Simulation summary

Task: estimate the rev-vdW-DF2 result for Ge₄ScBi₃Te₁₀ in Pm.
Answer: volume 33.1 Å³ per atom

Task: estimate the PET-OMat-S (machine-learned potential) result for Fe2CoNi in P-6m2 (-1% biaxial strain in the (11-20) plane).
Answer: volume 10.1 Å³ per atom

Q: What does PET-OMat-S+D3(BJ) (machine-learned potential) give for PbSi4C7 in P-6?
A: The volume is 13.0 Å³ per atom.

Q: What does PBE+U give for FeLiNa₂F₆ in P-3m1?
A: The volume is 13.1 Å³ per atom.

Task: estimate the revPBE+D3(BJ) result for Al₂InAs₃ in P3m1 (-3% biaxial strain in the (0001) plane).
Answer: volume 23.5 Å³ per atom

Task: estimate the DFT-LDA result for ordered CdS₀.₅Te₀.₅ in P3m1 (+3% biaxial strain in the (0001) plane).
Answer: volume 29.8 Å³ per atom

Q: What does rev-vdW-DF2 give for MnPS3 in C2/m (-3% uniaxial strain along [100])?
A: The volume is 19.6 Å³ per atom.

Q: What does PET-OMat-S+D3(BJ) (machine-learned potential) give for alpha-silicon nitride (-1.2% uniaxial strain along [0001])?
A: The volume is 10.4 Å³ per atom.
When unstrained Si3N4 (P31c) is measured, the volume is 10.49 Å³/atom (diffraction).